DFT results

Q: What does r2SCAN give for trigonal FePtNi (No. 156) (-1.5% biaxial strain in the (0001) plane)?
A: The density of states N(E) averaged over approximately EF ± 0.2 eV is 0.748 states/eV per atom, the average electron speed at the Fermi level is 4.513 10⁵ m/s, the electron spin polarization in an energy window around EF is -58.80 % and the largest atomic spin magnetic moment is 3.072 μ_B.

Task: estimate the LDA result for tetragonal WP2 (tungsten diphosphide) (No. 139) (on the lattice of WAs2).
Answer: density of states N(E) averaged over approximately EF ± 0.2 eV 0.668 states/eV per atom and average electron speed at the Fermi level 5.357 10⁵ m/s

When Cu (Fm-3m) is measured, the shear modulus is 48.3 GPa (293 K, isotropic aggregate), the Young's modulus is 120 GPa (fcc), the C11 is 169 GPa (cubic, single crystal, 298 K, adiabatic) and the C12 is 121.4 GPa (single crystal, 300 K).
Q: What does r2SCAN give for Cu (copper)?
A: The density of states N(E) averaged over approximately EF ± 0.2 eV is 0.283 states/eV per atom, the average electron speed at the Fermi level is 11.51 10⁵ m/s, the arithmetic mean of the Voigt and Reuss shear moduli is 57.33 GPa, the Hill Young's modulus EH is 153.8 GPa, the elastic stiffness coefficient c11 is 200.0 GPa and the elastic stiffness coefficient c12 is 142.3 GPa.

Task: estimate the LAK result for Li4NiHg2Sn (R3m) (-0.8% uniaxial strain along [0001]).
Answer: density of states N(E) averaged over approximately EF ± 0.2 eV 0.312 states/eV per atom

Task: estimate the PBE result for trigonal AgCoNiAl3 (No. 156).
Answer: density of states N(E) averaged over approximately EF ± 0.2 eV 0.453 states/eV per atom

Q: What does LAK give for cubic LiCu (No. 221)?
A: The density of states N(E) averaged over approximately EF ± 0.2 eV is 0.302 states/eV per atom and the average electron speed at the Fermi level is 8.415 10⁵ m/s.

Task: estimate the LDA result for WC-type niobium nitride (+2.4% biaxial strain in the (10-10) plane).
Answer: density of states N(E) averaged over approximately EF ± 0.2 eV 0.095 states/eV per atom

Task: estimate the revPBE result for tetragonal MoRu (No. 123) (on the lattice of NbRu).
Answer: density of states N(E) averaged over approximately EF ± 0.2 eV 1.638 states/eV per atom and average electron speed at the Fermi level 3.899 10⁵ m/s

Q: What does rev-vdW-DF2 give for tetragonal CuSnO2 (No. 129)?
A: The density of states N(E) averaged over approximately EF ± 0.2 eV is 0.376 states/eV per atom.

Q: What does r²SCAN+rVV10 give for rhombohedral Ca2N (dicalcium nitride) (No. 166)?
A: The density of states N(E) averaged over approximately EF ± 0.2 eV is 0.267 states/eV per atom and the average electron speed at the Fermi level is 5.170 10⁵ m/s.

In the lab, RuAl (Pm-3m) shows a shear modulus of 106 GPa (polycrystal, experimental column of Table 8) and a Young's modulus of 267 GPa.
Task: estimate the LDA result for cubic RuAl (ruthenium aluminide) (No. 198).
Answer: density of states N(E) averaged over approximately EF ± 0.2 eV 0.739 states/eV per atom, arithmetic mean of the Voigt and Reuss shear moduli 87.51 GPa, Hill Young's modulus EH 231.2 GPa, elastic stiffness coefficient c11 310.7 GPa, elastic stiffness coefficient c12 167.2 GPa and elastic stiffness coefficient c44 99.96 GPa

Task: estimate the PBE result for orthorhombic ordered Hf0.5Ti0.5Ge (No. 51) (+3% biaxial strain in the (001) plane).
Answer: density of states N(E) averaged over approximately EF ± 0.2 eV 0.474 states/eV per atom

Task: estimate the rVV10 result for Ti3Cr2N5 (C2/m).
Answer: density of states N(E) averaged over approximately EF ± 0.2 eV 0.390 states/eV per atom, electron spin polarization in an energy window around EF -17.49 % and largest atomic spin magnetic moment 2.114 μ_B

Task: estimate the optB86b-vdW result for cubic AuSb2 (gold diantimonide) (No. 225).
Answer: density of states N(E) averaged over approximately EF ± 0.2 eV 0.325 states/eV per atom, elastic stiffness coefficient c11 90.14 GPa, elastic stiffness coefficient c12 70.92 GPa and elastic stiffness coefficient c44 -6.46 GPa

Q: What does r2SCAN give for orthorhombic MnFePtPd (No. 65)?
A: The density of states N(E) averaged over approximately EF ± 0.2 eV is 0.692 states/eV per atom, the electron spin polarization in an energy window around EF is -60.78 % and the largest atomic spin magnetic moment is 3.892 μ_B.

Q: What does PBEsol give for Zr2VCN2 (P-3m1) (remark: doubtful)?
A: The density of states N(E) averaged over approximately EF ± 0.2 eV is 0.444 states/eV per atom.

Task: estimate the PBE result for hexagonal TaAs (tantalum arsenide) (No. 189).
Answer: density of states N(E) averaged over approximately EF ± 0.2 eV 0.384 states/eV per atom, direction-averaged Drude plasma frequency 2.510 eV, free-carrier plasma energy in the ab plane 2.571 eV, c-axis Drude plasma frequency 2.385 eV, ρ × λ (directional average) 26.70 10⁻¹⁶ Ω m² and product of resistivity and electron mean free path in the ab plane 25.51 10⁻¹⁶ Ω m²

Task: estimate the PBE result for hexagonal VNb2CN2 (No. 187).
Answer: density of states N(E) averaged over approximately EF ± 0.2 eV 0.428 states/eV per atom

Task: estimate the WC result for tetragonal MoH (No. 131) (on the lattice of TiH).
Answer: density of states N(E) averaged over approximately EF ± 0.2 eV 0.674 states/eV per atom and average electron speed at the Fermi level 4.337 10⁵ m/s

Q: What does rVV10 give for trigonal LiHgB2C2 (No. 164)?
A: The density of states N(E) averaged over approximately EF ± 0.2 eV is 0.238 states/eV per atom.

Task: estimate the TPSS result for tetragonal Li2TlSe2 (No. 139).
Answer: density of states N(E) averaged over approximately EF ± 0.2 eV 0.504 states/eV per atom

Task: estimate the PBE result for orthorhombic ordered W0.5Mo0.5 (No. 65) (-1.5% biaxial strain in the (001) plane).
Answer: density of states N(E) averaged over approximately EF ± 0.2 eV 0.541 states/eV per atom, average electron speed at the Fermi level 7.741 10⁵ m/s and mean in-plane normal stress in the tension-positive convention -7.847 GPa

Task: estimate the PBE result for CuSn3O4 (P4/mmm) (on the lattice of CdSn3O4).
Answer: density of states N(E) averaged over approximately EF ± 0.2 eV 0.469 states/eV per atom, electron spin polarization in an energy window around EF -28.19 % and largest atomic spin magnetic moment 0.235 μ_B

Q: What does PBEsol give for orthorhombic BiTaSe4 (No. 65)?
A: The density of states N(E) averaged over approximately EF ± 0.2 eV is 0.228 states/eV per atom.